DFT results

At the r2SCAN level, In2GaN3 (space group P3m1) shows a G_Hill of 66.11 GPa, a VRH-averaged elastic modulus E of 173.2 GPa, a second-order elastic constant C11 of 241.0 GPa, a second-order elastic constant C12 of 109.0 GPa and a second-order elastic constant C13 of 95.72 GPa.
According to PET-OMAD-S (machine-learned potential), KTaS3 (space group R3m) (at 6 GPa) (remark: doubtful) has a mean atomic volume of 20.9 Å3/atom.
According to MACE-MPA-0 (machine-learned potential), rock-salt barium monosulfide (space group Fm3̄m) has a mean atomic volume of 33.8 Å3/atom. As measured, BaS (Fm-3m) has a volume of 32.58 Å³/atom (diffraction).
According to PBE+SOC, platinum (Pt) (space group Fm3̄m) (+2.4% biaxial strain in (111), no Poisson relaxation) has a DOS(EF) of 1.650 states/eV per atom and an avg. Fermi velocity vF of 3.696 10⁵ m/s.